As measured, unstrained InSe (P63/mmc) has a highest zone-centre phonon of 227 cm⁻¹ (micro-Raman at room temperature).
Task: estimate the MACE-MPA-0+D3(BJ) (machine-learned potential) result for β-indium monoselenide in P63/mmc (+0.5% equibiaxial strain in (0001)) (remark: without LO-TO splitting).
Answer: highest-frequency Γ mode without LO–TO splitting 220 cm^-1

Q: What does PBEsol give for MoAgCsS4 in F-43m (remark: without LO-TO splitting)?
A: The highest-frequency Γ mode without LO–TO splitting is 508 cm^-1.

Task: estimate the PBE result for A15 V3As in Pm-3n (+0.5% equibiaxial strain in (110)) (remark: without LO-TO splitting).
Answer: highest-frequency Γ mode without LO–TO splitting 286 cm^-1

Q: What does Stillinger-Weber (force field) give for a 2D sheet of molybdenum ditelluride (both in-plane lattice constants changed by +0.5%) (remark: without LO-TO splitting)?
A: The highest-frequency Γ mode without LO–TO splitting is 331 cm^-1.

Q: What does PET-MAD-S 1.6 (machine-learned potential) give for Sc3AlN4 in I4/mmm (+0.5% biaxial strain in the (001) plane) (remark: without LO-TO splitting)?
A: The highest-frequency Γ mode without LO–TO splitting is 618 cm^-1.

Task: estimate the LDA result for TeSe3 in P4/mmm (-0.8% uniaxial strain along [001]) (remark: without LO-TO splitting).
Answer: highest-frequency Γ mode without LO–TO splitting 172 cm^-1

Task: estimate the PET-OMat-S+D3(BJ) (machine-learned potential) result for In2SeS in P63mc (remark: without LO-TO splitting).
Answer: highest-frequency Γ mode without LO–TO splitting 269 cm^-1

In the lab, CuAlO2 (delafossite 3R, R-3m) shows a highest zone-centre phonon of 773 cm⁻¹ (powder, 300 K, Raman spectroscopy).
Q: What does MACE-MPA-0 (machine-learned potential) give for copper aluminum oxide in P4mm (remark: without LO-TO splitting)?
A: The highest-frequency Γ mode without LO–TO splitting is 718 cm^-1.

Task: estimate the PET-OMAD-S (machine-learned potential) result for Ge3Hf3N8 in R3 (remark: without LO-TO splitting).
Answer: highest-frequency Γ mode without LO–TO splitting 826 cm^-1

Task: estimate the r2SCAN result for zirconium diselenide in P42/nmc (remark: without LO-TO splitting).
Answer: highest-frequency Γ mode without LO–TO splitting 237 cm^-1

Q: What does PBEsol give for NiSn in Pnma (-0.75% uniaxial strain along [001]) (remark: without LO-TO splitting)?
A: The highest-frequency Γ mode without LO–TO splitting is 222 cm^-1.

Experiment gives unstrained BN (hexagonal, AA' stacking, P63/mmc) a highest zone-centre phonon of 1366 cm⁻¹ (Raman spectroscopy).
Q: What does r2SCAN give for w-boron nitride (-3% equibiaxial strain in (10-10)) (remark: without LO-TO splitting)?
A: The highest-frequency Γ mode without LO–TO splitting is 1186 cm^-1.

Q: What does PBEsol give for cubic perovskite rubidium zinc fluoride in Pm-3m (shear strain of +2.25% between the [110] and [001] directions) (remark: without LO-TO splitting)?
A: The highest-frequency Γ mode without LO–TO splitting is 382 cm^-1.

Q: What does r2SCAN give for CaF2-type cobalt disilicide (at 15 gigapascals) (remark: without LO-TO splitting)?
A: The highest-frequency Γ mode without LO–TO splitting is 396 cm^-1.

Q: What does PBE give for InGaZnO4 in R3m (remark: without LO-TO splitting)?
A: The highest-frequency Γ mode without LO–TO splitting is 602 cm^-1.

Task: estimate the PBE result for Sr2ZrVO6 in P4/mmm (remark: without LO-TO splitting).
Answer: highest-frequency Γ mode without LO–TO splitting 768 cm^-1

Q: What does SevenNet-0 (machine-learned potential) give for Sr2AlNbO6 in P4/mmm (remark: without LO-TO splitting)?
A: The highest-frequency Γ mode without LO–TO splitting is 726 cm^-1.

Q: What does PBE+D3(BJ) give for WNbS4 in P-6m2 (+1% (0001) biaxial strain, out-of-plane dimension fixed) (remark: without LO-TO splitting)?
A: The highest-frequency Γ mode without LO–TO splitting is 411 cm^-1.

Q: What does PET-OMAD-S (machine-learned potential) give for Sn5C4Ge in R3m (remark: doubtful: it relaxed to a cell whose proportions differ from the given one's by over 8%; without LO-TO splitting)?
A: The highest-frequency Γ mode without LO–TO splitting is 613 cm^-1.

Q: What does SevenNet-0 (machine-learned potential) give for K2NiF4-type strontium orthostannate in I4/mmm (+2.4% equibiaxial strain in (100)) (remark: without LO-TO splitting)?
A: The highest-frequency Γ mode without LO–TO splitting is 687 cm^-1.

Q: What does MACE-MPA-0 (machine-learned potential) give for Ag2Ca2SbAs in Pmm2 (remark: without LO-TO splitting)?
A: The highest-frequency Γ mode without LO–TO splitting is 185 cm^-1.

Measurements on unstrained Mg (hcp, P63/mmc) find a highest zone-centre phonon of 7.23 THz (290 K, Γ3+ mode, from force-constant fit to measured phonon data).
Q: What does MEAM (force field) give for hexagonal close-packed magnesium (-2.4% equibiaxial strain in (11-20)) (remark: without LO-TO splitting)?
A: The highest-frequency Γ mode without LO–TO splitting is 269 cm^-1.

Q: What does PBE give for hcp gold in P63/mmc (-1.6% equibiaxial strain in (11-20)) (remark: without LO-TO splitting)?
A: The highest-frequency Γ mode without LO–TO splitting is 140 cm^-1.

Task: estimate the LDA result for MgGeCSe in R3m (remark: without LO-TO splitting).
Answer: highest-frequency Γ mode without LO–TO splitting 782 cm^-1